* trigonal V2Ru3Si (space group P-3m1, no. 164): DFT (r2SCAN) theoretical bandgap energy 0.00 eV
* tetragonal Lu2BeO4 (space group I4/mmm, no. 139): hybrid DFT (HSE06) theoretical bandgap energy 3.96 eV
* orthorhombic Ba3Sc2P4 (space group Pnnm, no. 58): DFT (r2SCAN) theoretical bandgap energy 1.20 eV
* monoclinic AgInS2 (silver indium sulfide) (space group Cm, no. 8): DFT (r2SCAN) theoretical bandgap energy 1.23 eV [measured: AgInS2 (phase not stated): band gap 1.95 eV]
* NaGaH4 (space group I41/amd): r2SCANh theoretical bandgap energy 5.04 eV
* RuIrTaSe6 (space group P1): r2SCAN+rVV10 theoretical bandgap energy 0.51 eV
* orthorhombic SnIr2O6 (space group Cmmm, no. 65): r2SCAN+rVV10 theoretical bandgap energy 0.00 eV
* triclinic AuGaSiF6 (space group P-1, no. 2): DFT (r2SCAN) theoretical bandgap energy 2.45 eV
* monoclinic Sr3Nb2CS4 (space group P2/c, no. 13): DFT (r2SCAN) theoretical bandgap energy 0.00 eV
* hexagonal Ba6Hf3TaMoTcO18 (space group P6_3mc, no. 186): DFT (r2SCAN) theoretical bandgap energy 0.93 eV
* cubic calcium titanate: r2SCANh theoretical bandgap energy 3.18 eV [measured: CaTiO3 (orthorhombic, Pnma): band gap 3.6 eV]
* hexagonal Zr2Nb6Mn9Si2 (space group P-6m2, no. 187): DFT (r2SCAN) theoretical bandgap energy 0.00 eV
* rhombohedral Mn3MoN4 (space group R-3m, no. 166): DFT (r2SCAN) theoretical bandgap energy 0.00 eV
* orthorhombic W3O5 (space group Pnma, no. 62): DFT (r2SCAN) theoretical bandgap energy 0.08 eV
* orthorhombic AgMn4AsTe3 (space group Pmm2, no. 25): hybrid DFT (HSE06) theoretical bandgap energy 0.76 eV
* orthorhombic NaLi2B3C3 (space group Pnma, no. 62): hybrid DFT (HSE06) theoretical bandgap energy 1.83 eV
* hexagonal Ba3Zn3Bi4 (space group P6_3/mmc, no. 194), nonmagnetic calculation: DFT (r2SCAN) theoretical bandgap energy 0.38 eV
* trigonal BiSnSbO6 (space group P312, no. 149): hybrid DFT (HSE06) theoretical bandgap energy 3.45 eV [measured: BiSnSbO6 (cubic pyrochlore, Fd-3m): band gap 2.83 eV (powder, UV-vis diffuse reflectance)]
* Sc2ZrCo (space group Cmcm): DFT (r2SCAN) theoretical bandgap energy 0.00 eV
* hexagonal SrMg2Ge (space group P6_3/mmc, no. 194): DFT (r2SCAN) theoretical bandgap energy 0.00 eV
* monoclinic BaMnTaN3 (space group P2_1/c, no. 14): DFT (r2SCAN) theoretical bandgap energy 1.65 eV
* cubic Cs2HgS (space group Fm-3m, no. 225): hybrid DFT (HSE06) theoretical bandgap energy 2.50 eV
* tetragonal Y2Sb3 (space group P4/nmm, no. 129), nonmagnetic calculation: r2SCAN+rVV10 theoretical bandgap energy 0.00 eV
* monoclinic AsSe2 (space group P2_1, no. 4): hybrid DFT (HSE06) theoretical bandgap energy 1.06 eV
* AlHfBO5 (space group P212121): DFT (r2SCAN) theoretical bandgap energy 4.76 eV
* orthorhombic Cu5BeTe8Cl8 (space group Ibam, no. 72): hybrid DFT (HSE06) theoretical bandgap energy 0.85 eV
* orthorhombic Na5BO4 (space group I222, no. 23): hybrid DFT (HSE06) theoretical bandgap energy 3.70 eV
* orthorhombic InAl2TiO6 (space group Pna2_1, no. 33): r2SCAN+U theoretical bandgap energy 1.21 eV
* tetragonal Zn3AlAs3 (space group P4_2/nmc, no. 137): r2SCAN+rVV10 theoretical bandgap energy 0.56 eV
* monoclinic VTeF (space group P2/m, no. 10): r2SCAN+rVV10 theoretical bandgap energy 0.00 eV
* monoclinic Tl2Hg3Te4 (space group C2/c, no. 15): DD-RSH-CAM with spin-orbit coupling theoretical bandgap energy 1.17 eV [measured: optical gap 0.9 eV (at an unstated temperature)]
* orthorhombic Ba2CoAs2 (space group Ibam, no. 72): hybrid DFT (HSE06) theoretical bandgap energy 1.39 eV